First-principles data

Calculations on body-centered cubic Sn with vdW-DF2 yield a calculated energy band gap of 0.00 eV. In the lab, Sn (α, Fd-3m) shows a band gap of 0.0 eV (0 K). Calculations on C8H6BrN3O2 (space group P-1) with PET-MAD-S 1.6+D3(BJ) (machine-learned potential) (remark: without LO-TO splitting) yield a highest-frequency Γ mode without LO–TO splitting of 3189 cm⁻¹. Calculations on triclinic C$_{13}$H$_{12}$N$_2$O$_2$ (space group P$\bar{1}$) (+2.4% biaxial strain in (001), no Poisson relaxation) with r2SCAN+D3(BJ) yield a m$_e$* of 9.17 m_0. Calculations on C11H24Cl6Ga2Te2 (space group P-1) with DD-RSH-CAM yield a calculated energy band gap of 6.81 eV. Calculations on trigonal ordered In$_{0.25}$Ga$_{0.375}$Al$_{0.375}$Sb (space group P3m1) with PET-OMat-S (machine-learned potential) yield a formation energy per atom of -0.12 eV per atom. With TASK, we obtain for LiNbO2 (space group P63/mmc) (-2.4% uniaxial strain along [11-20]) a m$_e$* of 1.24 m_0. With HSE06, we obtain for tetragonal Y$_2$Pb (space group P4/nmm) a bulk modulus K of 58 GPa. With PET-OMat-S (machine-learned potential), we obtain for V5WRu4 (space group P4/mmm) a C44 of 93.63 GPa, a ν$_H$ of 0.329, a longitudinal wave speed c$_L$ in a polycrystal of 5.884 km/s, an isotropic aggregate V$_S$ of 2.974 km/s and a Debye temperature from elastic constants of 413.7 K. With optPBE-vdW, we obtain for orthorhombic Cu$_2$ZnSiO$_2$Se$_2$ (space group Fmm2) (at 8 gigapascals) a volume per atom of 15.0 A^3/atom. Calculations on trigonal Be$_3$Zn$_3$S$_4$Te$_2$ (space group P3m1) (under biaxial strain of -0.75% in the (0001) plane) with PET-OMat-S (machine-learned potential) yield a strain-induced change in total energy of 1.030 meV atom⁻¹ and a ⟨σ$_∥$⟩ (tension positive) of -1.109 GPa. Calculations on monoclinic SnPt$_3$S$_8$ (space group C2/m) (under biaxial strain of +1.2% in the (100) plane) with PBE0 yield a calculated energy band gap of 1.95 eV. Calculations on hexagonal FeCoAs (space group P$\bar{6}$2m) with rSCAN yield a magnetic moment of 1.00 μB/atom. Calculations on monoclinic CoNi$_4$Cu$_3$ (space group P2/m) with PBEsol yield an a-axis length of 4.298 Å, a cell length b of 2.459 Å, a c of 8.110 Å, a D$_{calc}$ of 9.383 g/cm3, an average nearest-neighbor distance of 2.444 Å and an interaxial angle β in the conventional cell of 90.28 degrees. With PBE0, we obtain for fluorite-type SiO2 (space group Fm-3m) a calculated energy band gap of 4.40 eV. When SiO2 (quartz, P3121) is measured, the band gap is 9.0 eV (approximate). With PBEsol, we obtain for cubic ordered Si$_{0.375}$Ge$_{0.625}$ (space group P$\bar{4}$3m) a calculated E$_g$^dir of 0.447 eV. With HSE06, we obtain for orthorhombic HfZr$_2$Pt$_4$Ge$_4$ (space group Immm) (at 8 gigapascals) (remark: doubtful: the average over energy may be far from the value at the Fermi level itself, and can even change the other way) a DOS within ~0.4 eV of E$_F$ of 0.209 states/eV per atom. Calculations on Pb2ZnHgTe4 (space group P2/m) with PBEsol yield a DOS within ~0.2 eV of E$_F$ of 0.277 states/eV per atom. With r2SCAN+D3(BJ), we obtain for SiCl2F3I (space group Cmce) (at 2 GPa) (remark: without LO-TO splitting) a highest-frequency Γ mode without LO–TO splitting of 1030 cm⁻¹. With vdW-DF-C09, we obtain for rhombohedral HgSn$_4$Se$_5$ (space group R$\bar{3}$m) a DOS within ~0.2 eV of E$_F$ of 0.060 states/eV per atom. Calculations on rhombohedral Mn$_3$Fe$_2$Co$_2$ (space group R3m) (+1% biaxial strain in (0001), no Poisson relaxation) with HSE06 yield a calculated energy band gap of 0.00 eV. With HSE06, we obtain for B2 MnPd (space group Pm$\bar{3}$m) (under biaxial strain of +1.2% in the (001) plane) (remark: not the ground state) a magnetic moment of 2.37 μB/atom. Calculations on tetragonal CoPd (space group P4/mmm) with LDA yield a DOS within ~0.2 eV of E$_F$ of 1.202 states/eV per atom, a mean Fermi velocity ⟨v$_F$⟩ of 3.256 10⁵ m/s, a degree of spin polarisation around E$_F$ of -75.33 % and a maximum local spin moment of 1.859 Bohr magnetons. Experiment gives CoPd (alloy, Fm-3m) an ordered moment of 2 μB (for Co, neutron diffuse scattering). With HSE06, we obtain for tetragonal LaMnSiN (space group P4/nmm) (-2.4% [001] uniaxial strain) a DOS within ~0.2 eV of E$_F$ of 0.257 states/eV per atom, a degree of spin polarisation around E$_F$ of 11.70 % and a maximum local spin moment of 3.065 Bohr magnetons. With optPBE-vdW, we obtain for tetragonal Ni$_3$Pt$_5$Si$_4$ (space group I$\bar{4}$2m) (I$\bar{4}$2m ordering, 75% unlike pairs) a volume per atom of 14.8 A^3/atom. With PBEsol, we obtain for PbHg4Se2Te3 (space group C2/m) a volume per atom of 26.5 A^3/atom. With v2-sregTM, we obtain for Co5Al3 (space group Cmmm) a magnetic moment of 0.66 μB/atom. With r2SCAN0, we obtain for tetragonal Cs$_2$TlCl$_5$ (space group I4mm) (+1.5% [110] uniaxial strain) a volume per atom of 36.9 A^3/atom. In experiments on unstrained Cs2TlCl5 (Pnma), the volume is 32.49 Å³/atom (diffraction). Calculations on monoclinic Cd$_5$ZnS$_2$Te$_4$ (space group Cm) (under biaxial strain of +1.5% in the (001) plane) with PBEsol yield a directionally averaged hole effective mass (harmonic mean) of 0.169 m_0, a strain-induced change in total energy of 3.003 meV atom⁻¹ and a ⟨σ$_∥$⟩ (tension positive) of 1.190 GPa. Calculations on rock-salt ScN (under biaxial strain of -0.75% in the (110) plane) with HSE06 yield a volume per atom of 11.2 A^3/atom. Measurements on unstrained ScN (Fm-3m) find a volume of 11.39 Å³/atom (diffraction). Calculations on orthorhombic Co$_2$PtNi (space group Amm2) (-4.5% biaxial strain in (100), no Poisson relaxation) with PBEsol yield an average nearest-neighbor distance of 2.390 Å, a smallest first-neighbour distance of nickel of 2.383 Å and a longest Ni bond length in the first coordination shell of 2.523 Å. With HSE06, we obtain for trigonal HfNbVTe$_6$ (space group P3m1) a magnetic moment of 0.24 μB/atom. Calculations on rhombohedral ordered Mg$_{0.2}$Cd$_{0.8}$S$_{0.6}$Se$_{0.4}$ (space group R3m) with r²SCAN yield a formation energy per atom of -0.95 eV per atom.